| compound | space group | case | theory | remark | top zone-centre optical mode [cm^-1] | experiment |
|---|---|---|---|---|---|---|
| Mg2HfRh4In | P4/mmm | - | PET-OMat-S (machine-learned potential) | without LO-TO splitting | 298 | - |
| L12 TaCo3 | Pm-3m | - | HSE06 | without LO-TO splitting | 307 | - |
| W | P6/mmm, hexagonal | - | AM05 | without LO-TO splitting | 176 | - |
| ZrIrAgIn | F-43m, cubic | on the lattice of ZrIrCuIn | r²SCAN | without LO-TO splitting | 202 | - |
| Ga₄As₂BiP | I-4, tetragonal | +1.6% biaxial strain in the (110) plane | PET-OMat-S (machine-learned potential) | without LO-TO splitting | 299 | - |
| NaCuInGaTe₄ | I-4, tetragonal | on the lattice of AgCuInGaTe4 | PET-OMAD-S (machine-learned potential) | without LO-TO splitting | 222 | - |
| HfInS | P4/nmm, tetragonal | - | PBEsol | without LO-TO splitting | 305 | - |
| CaAgZn2Al | Imm2 | - | PBEsol | without LO-TO splitting | 240 | - |
| V₃HfCN₃ | I4mm, tetragonal | - | MACE-MPA-0 (machine-learned potential) | without LO-TO splitting | 654 | - |
| Sc3RhNi2 | P4/mmm | - | PBEsol | without LO-TO splitting | 288 | - |
| Hf2TiS6 | P-3m1 | - | r2SCAN+D3(BJ) | without LO-TO splitting | 356 | - |
| ScBiOS₂ | Ima2, orthorhombic | - | SevenNet-0 (machine-learned potential) | without LO-TO splitting | 556 | - |
| ZnGa₂Se₂ | R-3m, rhombohedral | - | r²SCAN | without LO-TO splitting | 308 | - |
| TiNiAgAl | F-43m, cubic | at 8 GPa | SevenNet-l3i5 (machine-learned potential) | without LO-TO splitting | 275 | - |
| ordered AlP₀.₅As₀.₅ | R-3m, rhombohedral | +1.6% biaxial strain in the (0001) plane | PET-OMat-S (machine-learned potential) | without LO-TO splitting | 319 | - |
| ordered Mg₀.₇₅Cd₀.₂₅Te | P-43m, cubic | at 1 GPa | PBEsol | without LO-TO splitting | 276 | - |
| rock-salt GaN | Fm-3m | +1% uniaxial strain along [001] | r²SCAN | without LO-TO splitting | 283 | unstrained GaN (F-43m): highest zone-centre phonon 552 cm⁻¹ |
| CaMgIn | P4/nmm, tetragonal | at 3 GPa | PET-OMat-S (machine-learned potential) | without LO-TO splitting | 251 | - |
| TaTiN | P-3m1 | - | PBEsol | without LO-TO splitting | 607 | - |
| BaCuAs | P-6m2, hexagonal | on the lattice of BaCuP | PBEsol | without LO-TO splitting | 235 | - |
| MgCd₅Te₆ | C222, orthorhombic | - | r²SCAN | without LO-TO splitting | 248 | - |
| Ta6CN5 | P-6m2 | - | PBEsol | without LO-TO splitting | 693 | - |
| Sn₂CdO₂Cl₂ | C2/m, monoclinic | - | rVV10 | without LO-TO splitting | 426 | - |
| KN₃ | P4/mmm, tetragonal | - | r²SCAN | without LO-TO splitting | 2235 | KN3 (I4/mcm): highest zone-centre phonon 2030 cm⁻¹ (powder, IR spectroscopy) |
| ordered PbSe₀.₈Te₀.₂ | R-3m, rhombohedral | at 4 GPa | PET-MAD-S 1.6 (machine-learned potential) | without LO-TO splitting | 171 | - |
| RhSn2 | I4/mcm | - | optB88-vdW | without LO-TO splitting | 192 | - |
| delta-WC | - | +2.4% uniaxial strain along [0001], other dimensions held | SevenNet-0 (machine-learned potential) | without LO-TO splitting | 422 | - |
| B2 AuMg | - | +2.25% biaxial strain in the (001) plane | HSE06 | doubtful: the k-mesh, or the interpolation on it, may be too coarse; without LO-TO splitting | 186 | - |
| ordered Sc₀.₇₅Al₀.₂₅N | Cmmm, orthorhombic | - | PET-OMAD-S (machine-learned potential) | without LO-TO splitting | 705 | - |
| Mn₂CoGa | F-43m, cubic | +1.6% biaxial strain in the (111) plane | r²SCAN | without LO-TO splitting | 285 | - |
| Zr₂Ir₃Cd₂ | R-3m, rhombohedral | +1.2% uniaxial strain along [1-100] | PBEsol | without LO-TO splitting | 202 | - |
| HgZn₂SeTe₂ | Imm2, orthorhombic | +1% uniaxial strain along [010], other dimensions held | r²SCAN | without LO-TO splitting | 191 | - |